strontianite (SrCO3) [#62] | DFT (LDA) | calculated band gap 4.3 eV
YInTaNbO8 [#3] | HSEsol | calculated band gap 4.9 eV
CrF2 [#14], +2.25% uniaxial strain along [100] | PBEsol+U | calculated band gap 2.5 eV
CuPt-ordered GaAlAs2 [#160], -2.25% uniaxial strain along [0001], other dimensions held | HSE03 | calculated band gap 1.6 eV
Zn2SSe [P-4m2] | GLLB-SC | calculated band gap 2.6 eV
2H-CuGaO2 [#194], -0.5% biaxial strain in the (0001) plane | HSE06+D3(BJ) | calculated band gap 2.2 eV [measured: unstrained CuGaO2 (delafossite): optical gap 3.6 eV (direct absorption edge)]
SiC [#194] | GFN1-xTB (tight binding) | calculated band gap 1.7 eV [measured: SiC (3C): band gap 2.3 eV (indirect; same value listed for 0 K and room temperature)]
BN [#187], -2.4% biaxial strain in the (0001) plane | HSE06@PBE | calculated band gap 5.8 eV [measured: unstrained BN (P-6m2): optical gap 6.04 eV (deep-UV cryogenic micro-photoluminescence of the exciton)]
Cd4S2SeTe [#99] | DFT-HSE06 | calculated band gap 0.0 eV
HfZr2N3 [Cmmm] | DFT-PBE | calculated band gap 0.0 eV
W3ReS4Se4 [#156], +1% biaxial strain in the (0001) plane | r2SCAN+D3(BJ) | calculated band gap 0.0 eV
FeCoPt2B4 [#6], -1.6% biaxial strain in the (100) plane | DFT-PBE | calculated band gap 0.0 eV
NbS2I2, ultrathin sheet | HSE06@PBE | calculated band gap 2.4 eV
Ge2Y2O5 [#164] | PBE0 | calculated band gap 1.9 eV
Na2Ga2SSe3 [#156] | PBE+D3(BJ) | calculated band gap 0.0 eV
IrIn6Si2O8 [Fm-3m] | DFT-PBEsol | calculated band gap 0.0 eV